rVV10 run on InGa3Te3S in P3m1 (remark: without LO-TO splitting) finished: ω_max(Γ) = 268 cm^-1
PBEsol run on scheelite-type WBaO4 in I41/a, tetragonal, -3% biaxial strain in the (001) plane (remark: without LO-TO splitting) finished: ω_max(Γ) = 932 cm^-1; vs observed: unstrained WBaO4 (scheelite, I41/a): highest zone-centre phonon 926 cm⁻¹ (single crystal, 300 K, Raman scattering)
HSE06 run on Zn4AuZr in P6/mmm, hexagonal (remark: without LO-TO splitting) finished: ω_max(Γ) = 216 cm^-1
GFN1-xTB (tight binding) run on Cu2BeCl4 in I-42m, tetragonal (remark: without LO-TO splitting) finished: ω_max(Γ) = 550 cm^-1
HISS run on AgLaN in P4/nmm, tetragonal (remark: without LO-TO splitting) finished: ω_max(Γ) = 438 cm^-1
r²SCAN run on GaOsNbCa in F-43m, cubic (remark: without LO-TO splitting) finished: ω_max(Γ) = 283 cm^-1
PBEsol run on Bi2ScSbS6 in P1, triclinic, -2.4% uniaxial strain along [001] (remark: without LO-TO splitting) finished: ω_max(Γ) = 331 cm^-1
HSE06 run on Ga2Ti4VTa in I4/mmm, tetragonal, +2% biaxial strain in the (001) plane (remark: doubtful; without LO-TO splitting) finished: ω_max(Γ) = 290 cm^-1
HISS run on FeBa2O3 in Immm, orthorhombic (remark: doubtful: it relaxed to a cell whose proportions differ from the given one's by over 8%; without LO-TO splitting) finished: ω_max(Γ) = 454 cm^-1
PET-OMat-S (machine-learned potential) run on Sn2Ni in Fm-3m, cubic (remark: without LO-TO splitting) finished: ω_max(Γ) = 147 cm^-1
PBEsol run on Rb3CsSe2 in P-4m2, tetragonal (remark: without LO-TO splitting) finished: ω_max(Γ) = 107 cm^-1
HSE06 run on Al5AsSb4 in R3m, rhombohedral, at 6 GPa (remark: without LO-TO splitting) finished: ω_max(Γ) = 396 cm^-1
PET-OMat-S (machine-learned potential) run on Cu3CsS2 in C2/m, monoclinic, on the lattice of TlCu3S2 (remark: without LO-TO splitting) finished: ω_max(Γ) = 323 cm^-1
PBEsol run on SrThCl6 in R-3, +2.25% shear strain between [11-20] and [0001] (remark: without LO-TO splitting) finished: ω_max(Γ) = 302 cm^-1
PBEsol run on TaTiCN in Pmn21 (remark: without LO-TO splitting) finished: ω_max(Γ) = 749 cm^-1
r²SCAN run on Au2NbZr5 in P-4m2, tetragonal (remark: without LO-TO splitting) finished: ω_max(Γ) = 257 cm^-1